Simulation summary

DFT-PBEsol run on KCr3O8 in C2/m, -1% uniaxial strain along [001] finished: volume = 14.7 Å³/atom [measured: unstrained KCr3O8 (C2/m): volume 14.85 Å³/atom (diffraction)]